[r²SCAN] Ag2TiAl [P2/m]: calculated density = 7.21 g cm⁻³, E_hull (compound itself excluded from the hull) = 54 meV per atom, cohesive energy E_c = 3.67 eV/atom, DOS(E_F) = 0.42 per eV per atom
[r2SCAN+D4] CdI2-type germanium disulfide: mean atomic volume = 20 Å^3/atom [experiment: GeS2 (I-42d): volume 22.88 Å³/atom (diffraction)]
[HSE06] alpha-germanium monosulfide: theoretical lowest direct bandgap = 1.76 eV [experiment: smallest direct gap 1.7 eV (single crystal, 20 K, photoreflectance)]
[r2SCAN0] CsAlGeO4 [P21]: formation enthalpy = -2.5 eV/atom
[r²SCAN] Ta3Ge2C2(0001) [R-3m]: surface energy σ = 0.7 J/m²
[r²SCAN] CuSiP2(110) [I-42d], slab: large: r²SCAN adsorption energy of H2O = -0.78 eV
[r²SCAN] AcNi2As2 [P4/nmm]: bulk modulus K = 114 GPa
[r²SCAN] KPb5AlO12 [C2/m]: bulk modulus K = 75 GPa
[r²SCAN] Ti13Si3B20 [P-6m2]: calculated density = 4.40 g cm⁻³, E_hull (compound itself excluded from the hull) = 41 meV per atom, cohesive energy E_c = 6.54 eV/atom, DOS(E_F) = 0.16 per eV per atom
[r²SCAN] rock-salt PaAs: mean atomic volume = 24 Å^3/atom
[HSEsol] CsAgTe [Cmcm]: formation enthalpy = -0.7 eV/atom
[r²SCAN] IrIn3 [P4_2/mnm]: calculated density = 9.91 g cm⁻³, E_hull (compound itself excluded from the hull) = -21 meV per atom, cohesive energy E_c = 3.85 eV/atom, DOS(E_F) = 0.19 per eV per atom